Simulation summary

Cd2 Se2 Sn1 Te1 (11-20) in P-3m1, d_slab = 6.3 Å | PBEsol | density of electronic states g(E) within roughly 0.2 eV on either side of the Fermi level 0.398 states/eV per atom
KLuS2 in R-3m, (11-20) surface, 8.0 Å film | PBE | ionization potential (IP) 4.73 eV
Ni1 Pd1 Pt6 Si8 in Cm | revPBE (remark: doubtful: it includes the strain energy of another functional's geometry) | formation energy -0.56 eV atom⁻¹
Nb1 P3 Ta2, thin (10-10)-oriented layer, ~10 Å slab cut parallel to {11-20} of the hexagonal parent structure, with Mo occupying the outermost Ta sites | PBEsol | calculated VBM–CBM gap 0.00 eV
Ba1 O6 Ta3 in R3m | RPBE | density of electronic states g(E) within roughly 0.4 eV on either side of the Fermi level 0.347 states/eV per atom
Ga2 Lu1 O6 Sc1 in P-3m1 | PW91 | hole effective mass mh* harmonically averaged over directions 1.169 m0
corundum-type Ti2O3, Zr_Ti defect, with 6.25% zirconium | PBE | density of electronic states g(E) within roughly 0.4 eV on either side of the Fermi level 0.512 states/eV per atom
tetradymite Bi2Te2S, isolated sheet, 1L | r²SCAN+D3(BJ) | CBM depth below vacuum 4.43 eV
O2 Si1 (100) in Pna2_1, d_slab = 5.1 Å | LAK (remark: doubtful: it includes the strain energy of another functional's geometry) | specific surface energy 0.86 J/m^2 [measured: O2 Si1 (amorphous): mean surface energy 0.27 J/m² (surface enthalpy)]
L12 Pt3Fe in Pm-3m, neutral Pt vacancy, 32-atom cell | PBEsol | average displacement of first-nearest-neighbor atoms away from the defect site -0.059 angstrom | max. displacement of host atoms 0.070 angstrom
Co1 Cu1 in C2/m | PBE | cell volume per atom 11.4 Å³/atom
tetragonal LaOCl (100) in P4/nmm, d_slab = 6.1 Å | PBEsol | ⟨dNN⟩ 2.531 angstrom | vertical distance between the film's topmost and bottommost nuclei 4.054 angstrom | shortest interatomic contact 2.264 angstrom
Ga2TeSe in P3m1, sheet, 3 layers | MACE-MPA-0+D3(BJ) (machine-learned potential) | cleaving energy 0.33 J/m^2
delta-WN (11-20) in P-6m2, d_slab = 10.0 Å | r2SCAN | work function 4.48 eV [measured: WN (phase not stated): work function 5 eV]
Ba2 Mn1 O6 Ti1 in Fm-3m, Na_Ba defect, substitution level 1/8 | PBEsol (remark: not the ground state) | net spin magnetization integrated over the cell 11 Bohr magnetons | maximum site-projected spin moment 2.394 Bohr magnetons
Al2 As1 P1 in P3m1 | PBE | formation energy -0.55 eV atom⁻¹
Na1 Tl1 in Pm-3m | MACE-MPA-0 (machine-learned potential) | cell volume per atom 29.4 Å³/atom [measured: Na1 Tl1 (Fd-3m): volume 25.97 Å³/atom (diffraction)]
Ag1 Cu3 I4 in P-43m, Te_I defect, with 25% tellurium | SCAN | calculated largest gap near EF 1.533 eV | calculated gap between the highest occupied and lowest unoccupied levels 0.000 eV
Cd1 Mn3 Te4 (10-10) in P-3m1, d_slab = 11.0 Å | PBE (remark: not the ground state) | ⟨dNN⟩ 2.832 angstrom | vertical distance between the film's topmost and bottommost nuclei 9.902 angstrom | shortest interatomic contact 2.768 angstrom
C3 Ta2 Zr1 (10-10) in P-3m1, d_slab = 11.0 Å | PBEsol | density of electronic states g(E) within roughly 0.2 eV on either side of the Fermi level 0.286 states/eV per atom
Ag1 N1 O2 in Imm2, C_N defect, substitution level 1/8 | r2SCAN | net spin magnetization integrated over the cell 1 Bohr magnetons | maximum site-projected spin moment 0.092 Bohr magnetons
antiperovskite Ca3PbO | SevenNet-l3i5 (machine-learned potential) | frequency of the highest optical mode at Γ in the computed cell 270.4 cm-1
La2SO6 in C2/c | MACE-MPA-0+D3(BJ) (machine-learned potential) | formation energy -3.03 eV atom⁻¹
Mo3 S4 Te4 W1, isolated sheet | r2SCAN (remark: doubtful: the cell and its end members may not have kept one structure) | enthalpy of mixing from the two-dimensional end members WSTe and MoSTe of the same structure type -2.376 meV atom⁻¹